According to PBE, Al$_2$AsP (P-4m2) has a length of lattice vector a of 3.975 Å and a unit-cell parameter c of 5.605 Å. According to PBE+D3(BJ), Ga$_2$TeSe (P-6m2) has a length of lattice vector a of 3.942 Å and a unit-cell parameter c of 16.19 Å. As measured, Au3In (Pmmn) has a = 4.746, b = 5.864, c = 5.168 Å (diffraction, on the paper's own axes). According to PBEsol, ε-Au$_3$In has a length of lattice vector a of 4.697 Å, a lattice constant b of 5.902 Å, a unit-cell parameter c of 5.146 Å, a ρ$_{calc}$ of 16.43 g/cm3, an avg. NN distance r$_{NN}$ of 2.899 Å and a shortest interatomic distance of 2.898 Å. According to r²SCAN, HfMoN$_2$ (P-6m2) has a length of lattice vector a of 3.618 Å and a unit-cell parameter c of 4.442 Å. At the PBE level, a Si-on-P substitution (SiP) (site 3 of 4) in SnGeP$_4$O$_{14}$ (P1) (Si doping level: 12.5%) shows a length of lattice vector a of 5.026 Å, a lattice constant b of 6.852 Å, a unit-cell parameter c of 8.532 Å, a mean dopant-site bond length (CN = 4) of 1.628 Å and a ΔV$_{atom}$/V$_{atom}$ of 1.899 %. In experiments on Bi2O2Se (I4/mmm), a = 3.891, c = 12.213 Å (diffraction). According to PBEsol, bismuth oxyselenide (I4/mmm) has a length of lattice vector a of 3.874 Å and a unit-cell parameter c of 12.15 Å. According to PBEsol, a B-on-C substitution (BC) (site 5 of 5) in SnSi$_4$C$_5$ (R3m) (B doping level: 6.67%) has a length of lattice vector a of 3.182 Å, a unit-cell parameter c of 39.53 Å, a mean dopant-site bond length (CN = 4) of 1.970 Å and a ΔV$_{atom}$/V$_{atom}$ of 1.363 %. At the r²SCAN level, Ge$_7$Si$_5$ (P3m1) shows a length of lattice vector a of 3.918 Å and a unit-cell parameter c of 19.44 Å. According to r²SCAN, a N-on-C substitution (N$_{\mathrm{C}}$) in B1 vanadium(IV) carbide (sublattice concentration 1/16) has a length of lattice vector a of 4.146 Å, a mean dopant-site bond length (CN = 6) of 2.133 Å and a ΔV$_{atom}$/V$_{atom}$ of -0.130 %. At the r2SCAN+D3(BJ) level, B$_4$N$_3$P (R-3m) shows a length of lattice vector a of 5.148 Å, a unit-cell parameter c of 23.19 Å, a ρ$_{calc}$ of 2.176 g/cm3, an avg. NN distance r$_{NN}$ of 1.509 Å and an average spacing between neighboring layers of 3.865 Å. At the r²SCAN level, Ge$_3$Si$_5$ (Pm) shows a length of lattice vector a of 5.518 Å, a lattice constant b of 3.902 Å and a unit-cell parameter c of 7.800 Å. According to PBEsol, a Zn-on-In substitution (ZnIn) in ScInO$_3$ (R3c) (sublattice concentration 1/8) has a length of lattice vector a of 5.390 Å, a unit-cell parameter c of 14.41 Å, a mean dopant-site bond length (CN = 6) of 2.141 Å and a ΔV$_{atom}$/V$_{atom}$ of -0.932 %. According to r2SCAN+D3(BJ), substitutional Br (BrSe) in trigonal elemental selenium (P3$_1$21) (sublattice concentration 1/27) has a length of lattice vector a of 4.272 Å, a unit-cell parameter c of 5.116 Å, a mean dopant-site bond length (CN = 2) of 2.638 Å and a ΔV$_{atom}$/V$_{atom}$ of -0.031 %. At the r²SCAN level, a Nb-on-Ti substitution (NbTi) in lanthanum dititanate pyrochlore (sublattice concentration 1/8) shows a length of lattice vector a of 10.47 Å, a mean dopant-site bond length (CN = 6) of 2.001 Å and a ΔV$_{atom}$/V$_{atom}$ of 1.206 %. According to PBEsol, WMo$_5$ (P4/mmm) has a length of lattice vector a of 3.134 Å, a unit-cell parameter c of 9.415 Å, a ρ$_{calc}$ of 11.91 g/cm3, an avg. NN distance r$_{NN}$ of 2.714 Å and an average distance between W and its 8 nearest neighbours of 2.719 Å. According to PBEsol, a 2D slab of Hf$_2$PS$_2$Cl has a length of lattice vector a of 3.627 Å, a lattice constant b of 6.304 Å, an avg. NN distance r$_{NN}$ of 2.520 Å, a vertical distance between the top and bottom atoms of 2.976 Å and an average distance between S and its 3 nearest neighbours of 2.524 Å.